DFT results

crystal, space group, system, theory, remark, result, observed
BiCaCu, "P63mc, #186", "Te dopant on a Bi site (Te(Bi)), 1 in every 8 substituted", PBEsol, -, substitutional energy -0.31 eV, -
Au3Ca2Ga4In, "P-4m2, #115", "Cd dopant on a Ga site (Cd(Ga)) (site 1 of 3), 5% Cd-doped", LDA, -, electronic DOS in a window of about ±0.4 eV centered on the Fermi energy 0.429 states/eV per atom, -
CGe7, "Pmm2, #25", -, HSE06, -, E_form 0.29 eV per atom, -
Ag3InZn3(0001) surface, "P63/m, #176", 9.3 Å thin film, PBEsol, -, E_vac − E_F 4.54 eV, -
AsSbSe2U2, "P21/m, #11", -, PBEsol, -, shortest interatomic distance d_min 2.727 Å, -
WVS4, Pmma, "sheet, 1 layer", r²SCAN, -, E_vac − E_F 5.98 eV, -
Al3Ti, "I4/mmm, #139", "Mg dopant on a Ti site (Mg(Ti)) (site 1 of 2), 12.5% Mg-doped", mBEEF, -, electronic DOS in a window of about ±0.4 eV centered on the Fermi energy 0.371 states/eV per atom, -
MgTe4Zn3(11-20) surface, "P3m1, #156", 10.8 Å thin film, sX-LDA, -, theoretical E_g^dir 2.560 eV, "bulk MgTe4Zn3 (alloy, F-43m): band gap 2.4 eV (UV-vis-NIR transmittance)"
AlIr2Zn, -, "(110) slab, ~13 Å thick, outermost Ir replaced by Sc", HSE06, doubtful, electronic DOS in a window of about ±0.2 eV centered on the Fermi energy 0.347 states/eV per atom, -
Nb6Si5, C2/c, "neutral Si vacancy (next to 8 Nb and 2 Si), 44-atom cell", PBEsol, -, electronic DOS in a window of about ±0.4 eV centered on the Fermi energy 0.553 states/eV per atom, -
C4CoN6, "Pnnm, #58", -, r²SCAN, -, theoretical maximum gap around the Fermi energy 1.414 eV; theoretical HOMO-LUMO energy gap ΔE_HL 1.414 eV, -
S6Sn2Zr, "P-31m, #162", "two-dimensional (2D) nanosheet, 2L", r2SCAN+D3(BJ), -, ionisation energy 7.05 eV, -
Ba2BiNiO6, "Fm-3m, #225", "Ge dopant on a Ni site (Ge(Ni)), 1 in every 4 substituted", OFR2, doubtful: it includes the strain energy of another functional's geometry, substitutional energy -2.66 eV, -
TlAt, Fm-3m, "neutral Tl vacancy, 32-atom cell, Tl-rich", TM, doubtful: it includes the strain energy of another functional's geometry, ΔE_f 1.51 eV, -
CsGaHg2Se4(001) surface, "I222, #23", 9.1 Å thin film, HISS, -, ionisation energy 6.48 eV, -
CrN2Nb2Ru, "P4mm, #99", "neutral Ru on the Cr site (Ru(Cr)), supercell size: 24 atoms", r²SCAN, -, electronic DOS in a window of about ±0.4 eV centered on the Fermi energy 0.625 states/eV per atom, -